Within r2SCAN+rVV10, Na2Mo2O7 (space group Cmce) is found to have a density of 3.79 g/cm³, an energy above competing phases of -11 meV/atom and a cohesive energy of 5.33 eV/atom. As measured, it has a density of 3.53 g/cm³ (orthorhombic).

Na5PrW4O16 (space group P2/m) was studied in DFT-r2SCAN (remark: 4f levels left out), where its theoretical band gap equals 5.0 eV.

Within DFT-HSE06, orthorhombic CuHgSCl (space group Pmc2₁) is found to have a theoretical band gap of 1.9 eV. In the lab, CuHgSCl (orthorhombic) shows a band gap of 1.52 eV (298 K).

orthorhombic NaAlSiSe₄ (space group I222) was studied in r2SCAN, of the electrons alone, at long wavelengths, where its birefringence equals 0.303 and its refractive index equals 2.176.

tetragonal ZnB₂Se₄ (space group I-4) was studied in DFT-r2SCAN, where its static permittivity equals 9.

monoclinic Li₃PO₂S₂ (space group P2₁) was studied in r2SCAN+rVV10, where its net moment equals 0.0 μB per atom.

Within PBEsol, Reuss's bound at 300 K, orthorhombic Ga₂Al₅Ge₃Sb₆ (space group Imm2) is found to have a Reuss bulk modulus at 300 K by PBEsol of 52.6 GPa.

Within DFT-HSE06, orthorhombic Zn₃O₂S (space group Cmc2₁) is found to have a theoretical band gap of 2.8 eV.

Within derived from a calculation of effective masses (r2SCAN on HSE06+D3's structure, without spin-orbit coupling), monoclinic YCuTe₂ (space group P2/m) is found to have a contrast between the electrons' and the holes' directions in r2SCAN of 2.3.

KICl2 (space group Pbca) was studied in r2SCAN+rVV10, where its volume equals 32 Å³ per atom. When KICl2 (P21/c) is measured, the volume is 33.47 Å³/atom (diffraction).

triclinic ZnBe₂(BO₃)₂ (space group P-1) was studied in DFT-r2SCAN, where its electronic permittivity equals 3.05.

Within r2SCAN with independent particles and r2SCAN's gap, tetragonal BaZnAsH (space group P4/nmm) is found to have an electronic permittivity by independent particles of 8.66 and a spread of the onset of absorption between polarisations of 0.16 eV.

Within an independent-particle absorption spectrum (r2SCAN, shifted to HSE06's gap), tetragonal Sr₂MgWN₄ (space group I-4) is found to have a birefringence at 589 nm of 0.118, a refractive index at 589 nm of 2.36 and a theoretical height of the onset of absorption above the band gap of 0.05 eV.

Within r2SCAN+rVV10, orthorhombic CsCaBr₃ (space group Pnma) is found to have a theoretical least direct gap of 5.31 eV.

Within DFT-r2SCAN, cubic SrAu₅ (space group F-43m) is found to have a net moment of 0.0 μB per atom.

Within DFT-r2SCAN, tetragonal K₃PtH₆ (space group I4/mmm) is found to have an energy of formation of -0.4 eV per atom.

TbAgTe2 (space group P212121) was studied in DFT-r2SCAN, where its energy of formation equals -1.1 eV per atom.

tetragonal TaOs₄ (space group I4/m) was studied in DFT-r2SCAN, where its volume equals 15 Å³ per atom.

orthorhombic Hf₂Al₃ (space group Fdd2) was studied in DFT-r2SCAN, where its share of sunlight that a flat surface absorbs equals 46 %, its plasmonic quality −ε1/ε2 at 800 nm equals 0.00, its reflectance at 800 nm equals 54 % and its transmittance of daylight through a film 10 nm thick equals 22 %.

trigonal LiAgZnS₂ (space group P3m1) was studied in DFT-r2SCAN, where its density equals 4.62 g/cm³, its energy above competing phases equals 103 meV/atom and its cohesive energy equals 3.15 eV/atom.

Within evGW0 from r2SCAN, GaO (space group Imm2) is found to have a least direct gap by evGW0 of 3.90 eV.

beta-GaO(OH) (space group Pmn21) was studied in r2SCAN, on the structure from r2SCAN+D4, where its electronic permittivity in r2SCAN equals 3.65.

Within DFT-r2SCAN, orthorhombic Th₃Tc₂Ge₃ (space group Cmcm) is found to have a net moment of 0.0 μB per atom.

Within DFT-r2SCAN, monoclinic CaY₂H₄O₂ (space group C2/m) is found to have a net moment of 0.0 μB per atom.